Task: estimate the M11 result for SrCaCdAsSb in Cmc21, No. 36 (+1% [100] uniaxial strain).
Answer: computed lowest direct band-gap energy E_dir 5.316 eV

Task: estimate the MN15 result for ordered In0.25Ga0.75Te0.75S0.25 in P3m1, No. 156 (+2% biaxial strain parallel to (0001)).
Answer: computed lowest direct band-gap energy E_dir 2.037 eV

Task: estimate the rSCAN result for BaSrAsI in R3m, No. 160 (-0.8% biaxial strain parallel to (11-20)).
Answer: computed lowest direct band-gap energy E_dir 1.666 eV

Task: estimate the r2SCANh result for LiCaCO3F in P-6m2, No. 187.
Answer: computed lowest direct band-gap energy E_dir 5.387 eV

Q: What does DD-r2SCANH give for Fr2HfF6 in P-3m1, No. 164?
A: The computed lowest direct band-gap energy E_dir is 11.93 eV.

Q: What does r2SCAN+rVV10 give for mercuric bromide in P3m1, No. 156 (lattice fixed to that of CdBr2)?
A: The computed lowest direct band-gap energy E_dir is 2.032 eV.
Experiment gives unstrained HgBr2 (Cmc21) a band gap of 3.3 eV.

Q: What does SOGGA give for magnesium germanium nitride in R-3m, No. 166?
A: The computed lowest direct band-gap energy E_dir is 0.860 eV.
When MgGeN2 (Pna21) is measured, the band gap is 4.28 eV (film, optical transmittance).

Task: estimate the DFT-HSE06 result for magnesium orthosilicate in P-3m1, No. 164 (+0.5% biaxial strain parallel to (0001)).
Answer: computed lowest direct band-gap energy E_dir 6.632 eV
Measurements on unstrained Mg2SiO4 (forsterite, olivine, Pnma) find a band gap of 8.8 eV (approximate).

Task: estimate the SOGGA11-X result for AgNa2YCl6 in R3, No. 146.
Answer: computed lowest direct band-gap energy E_dir 7.554 eV

Q: What does vdW-DF3-opt1 give for xenon difluoride in I4/mmm, No. 139 (under 4 GPa pressure)?
A: The computed lowest direct band-gap energy E_dir is 2.003 eV.

Q: What does DFT-HSE06 give for ordered Mg0.5Zn0.5I in P63/mmc, No. 194 (lattice fixed to that of MgHgI2)?
A: The computed lowest direct band-gap energy E_dir is 2.845 eV.

Task: estimate the DFT-PBEsol result for Mg3Zn4O7 in R3m, No. 160 (+3% biaxial strain parallel to (0001)).
Answer: computed lowest direct band-gap energy E_dir 1.160 eV

Q: What does DFT-r2SCAN give for YScInN3 in P3m1, No. 156 (-2.25% (10-10) biaxial strain, out-of-plane dimension fixed)?
A: The computed lowest direct band-gap energy E_dir is 2.335 eV.

Q: What does DFT-HSE06 give for YTlSe2 in P63/mmc (+2% biaxial strain in the (0001) plane)?
A: The computed lowest direct band-gap energy E_dir is 2.640 eV.

Task: estimate the HSE03 result for Sc6TeO12 in R-3.
Answer: computed lowest direct band-gap energy E_dir 5.147 eV

Q: What does B3LYP give for 4H-SnS2 in P63mc (+1.8% shear strain between [0001] and [1-100])?
A: The computed lowest direct band-gap energy E_dir is 2.997 eV.
In the lab, unstrained SnS2 (CdI2 type, P-3m1) shows a smallest direct gap of 2.88 eV (single crystal, forbidden direct transitions, optical absorption).

Q: What does HSE06+D3 give for nitrogen dioxide in Im-3, No. 204 (under 3 GPa pressure)?
A: The computed lowest direct band-gap energy E_dir is 4.487 eV.

Task: estimate the evGW0@r2SCAN result for ScHfTaO6 in P42nm, No. 102 (+1.5% [100] uniaxial strain).
Answer: computed lowest direct band-gap energy E_dir 5.615 eV

Task: estimate the DFT-HSE06 result for KPN2 in Fd-3m, No. 227 (lattice fixed to that of RbPN2).
Answer: computed lowest direct band-gap energy E_dir 3.770 eV

Q: What does DFT-HSE06 give for Ca2AuO2Br in R-3m?
A: The computed lowest direct band-gap energy E_dir is 4.128 eV.

Task: estimate the HSE12 result for LaPtSbO6 in P312 (+0.8% biaxial strain in the (0001) plane).
Answer: computed lowest direct band-gap energy E_dir 4.732 eV

Task: estimate the evGW0@r2SCAN result for Cu2CdTiS2Te2 in Fmm2, No. 42 (under 2 GPa pressure).
Answer: computed lowest direct band-gap energy E_dir 1.168 eV

Task: estimate the HSE12s result for BiGaSe2Te in P21/m, No. 11 (under 3 GPa pressure).
Answer: computed lowest direct band-gap energy E_dir 0.727 eV

Task: estimate the DFT-HSE06 result for GaAl2P3 in I-4m2, No. 119 (-1% biaxial strain parallel to (001)).
Answer: computed lowest direct band-gap energy E_dir 2.671 eV

Task: estimate the mBJ result for monoclinic barium carbonate.
Answer: computed lowest direct band-gap energy E_dir 6.882 eV

Q: What does DFT (LDA) give for LiYRhSb in F-43m, No. 216 (lattice fixed to that of LiScRhSb)?
A: The computed lowest direct band-gap energy E_dir is 1.507 eV.

Task: estimate the DFT-PBEsol result for BSiPN4 in R3, No. 146 (+4.5% (10-10) biaxial strain, out-of-plane dimension fixed).
Answer: computed lowest direct band-gap energy E_dir 4.143 eV

Task: estimate the GLLB-SC result for Bi4Sb2S3 in P-3m1 (remark: doubtful: the k-points may have missed a band edge, or a crossing of bands).
Answer: computed lowest direct band-gap energy E_dir 1.159 eV

Q: What does HISS+SOC give for ordered Cd0.5Hg0.5S in Pmn21, No. 31 (lattice fixed to that of CdHgSe2)?
A: The computed lowest direct band-gap energy E_dir is 1.295 eV.

Q: What does DFT-PBEsol give for molybdenum dinitride in P63/mmc, No. 194 (+2.4% [1-100] uniaxial strain)?
A: The computed lowest direct band-gap energy E_dir is 1.215 eV.

Task: estimate the TASK result for Ba2RhTaO6 in Fm-3m, No. 225.
Answer: computed lowest direct band-gap energy E_dir 1.494 eV

Task: estimate the GLLB-SC result for Ag2Ga2S3Te in C2 (-1.5% biaxial strain in the (001) plane).
Answer: computed lowest direct band-gap energy E_dir 1.930 eV